[HSE06] FeTeSe [Pmn2_1, No. 31], +2% biaxial strain in the (001) plane: calculated minimum direct energy gap = 1.473 eV
[GW (G₀W₀@PBE)] Ga2Al2P3As [Amm2], +5.4% shear strain between [001] and [010]: calculated minimum direct energy gap = 1.895 eV
[r2SCAN] SnTe (tin telluride) [R3m, No. 160]: calculated minimum direct energy gap = 0.390 eV [experimental value: SnTe (NaCl type, Fm-3m): band gap 0.18 eV (300 K)]
[RPBE] SnHfS4 [P-3m1, No. 164]: calculated minimum direct energy gap = 1.697 eV
[GLLB-SC] HfSnO4 [Cmmm], +1.6% biaxial strain in the (010) plane: calculated minimum direct energy gap = 4.503 eV
[PBEsol+U] Ti2LaKO6 [Fm-3m, No. 225]: calculated minimum direct energy gap = 1.968 eV
[HSE06@PBE] Ga3InN4 [P-6m2, No. 187], on the lattice of InAl3N4: calculated minimum direct energy gap = 2.424 eV [experimental value: In0.25Ga0.75N (alloy, wurtzite, P63mc): band gap 2.71 eV (film, spectroscopic ellipsometry)]
[HSE06@PBE] NaInO2 (sodium indate) [R-3m, No. 166], +0.8% biaxial strain in the (0001) plane: calculated minimum direct energy gap = 3.284 eV [experimental value: unstrained NaInO2 (rhombohedral delafossite, R-3m): band gap 3.9 eV (powder, diffuse reflectance spectroscopy)]